First-principles data

r²SCAN predicts that orthorhombic Rb₂W₄O₁₃ in Cmm2 has an atomic volume of 14.6 A^3/atom.
r2SCAN+rVV10 predicts that trigonal Cs₃YSb₂O₆ in P3̄m1 has an atomic volume of 21.7 A^3/atom.
r²SCAN predicts that monoclinic BaScO₂(OH) in Pm has an atomic volume of 12.6 A^3/atom.
r2SCAN+rVV10 gives hexagonal SrMg₂N₂ in P6₃/mmc an atomic volume of 14.2 A^3/atom.
HSE gives tetragonal CaWO₄ an atomic volume of 13.2 A^3/atom. In experiments on CaWO4 (I41/a), the volume is 13.04 Å³/atom (298 K, diffraction).
GGA-PBE predicts that hexagonal ThBeB in P6̄m2 has an atomic volume of 15.3 A^3/atom.
r²SCAN gives tetragonal Ti₂NbIn in P4/mmm an atomic volume of 18.1 A^3/atom.
r²SCAN predicts that tetragonal BiAl₂S₄ in P4/nnc has an atomic volume of 24.8 A^3/atom.
r2SCAN+rVV10 gives monoclinic CsCuCd₃Te₄ in Cm an atomic volume of 34.0 A^3/atom.
GGA-PBE gives tetragonal RhCd₂ in P4/mmm an atomic volume of 21.4 A^3/atom.
r²SCAN predicts that NiTi3S6 in R-3 has an atomic volume of 17.2 A^3/atom. Measurements on NiTi3S6 (R-3) find a volume of 16.95 Å³/atom (diffraction).
GGA-PBEsol predicts that γ-TiCu in P4/nmm has an atomic volume of 13.8 A^3/atom. In experiments on it, the volume is 14.22 Å³/atom (diffraction).